Calculated properties

With PBE0, we obtain for gadolinium cuprate (I4/mmm, #139) a calculated minimum direct band gap of 3.82 eV.

Calculations on cadmoselite (cadmium selenide) with PET-OMATPES (a learned potential that was trained on r2SCAN), at its own relaxed structure and not DFT's yield a formation energy of -0.75 eV/atom. Experimentally, it has a formation enthalpy of -136 kJ/mol (α (hexagonal), 298 K).

With r2SCAN+D4, we obtain for manganese phosphorus trisulfide (C2/m, #12) (remark: in its own antiferromagnetic order) a magnetization M of 0.00 μ_B/atom.

With DFT-LDA, we obtain for FeSi-type OsSi (P213) a formation energy of -0.40 eV/atom. In the lab, it shows a formation enthalpy of -65.2 kJ/mol (298 K).

Calculations on bismuth zinc oxyborate (Pba2, #32) (single point on the r2SCAN geometry) with HSE06 hybrid DFT yield a calculated minimum direct band gap of 3.95 eV.

Calculations on Ca2MgSi2O7 (P-421m) with r2SCAN meta-GGA yield a volume of 12.7 Å^3/atom. Experiment gives it a volume of 12.81 Å³/atom (diffraction).

With vdW-DF3-opt2, we obtain for CdSc2S4 (Fd-3m) a calculated minimum direct band gap of 0.86 eV. As measured, CdSc2S4 (Fd-3m) has a band gap of 2.3 eV (spinel).

With r2SCAN+D3, we obtain for HgSb4S8 (C2/c, #15) a formation energy of -0.29 eV/atom.

With r2SCAN0, we obtain for BaTiSi3O9 (P-6c2, #188) a rigidity modulus μ of the isotropic aggregate of 65.9 GPa, an effective isotropic Young modulus Y of 169 GPa, a ν (polycrystalline) of 0.280, an elastic modulus C11 of 208 GPa, an elastic modulus C12 of 72.3 GPa and an elastic modulus C13 of 88.5 GPa.

With PBE0, we obtain for Pb2NbO2(SeO3)2Cl (P21) a calculated band gap Eg of 4.37 eV. Measurements on Pb2NbO2(SeO3)2Cl (monoclinic) find a band gap of 3.67 eV.

With revPBE+D3, we obtain for yttrium tritelluride (Cmcm, #63) a volume of 28.2 Å^3/atom.

With r2SCAN+rVV10, we obtain for wurtzite beryllium oxide (remark: without LO-TO splitting) a highest optical phonon frequency at Γ of 900 1/cm. Experimentally, it has a highest zone-centre phonon of 1097 cm⁻¹ (bromellite, Raman).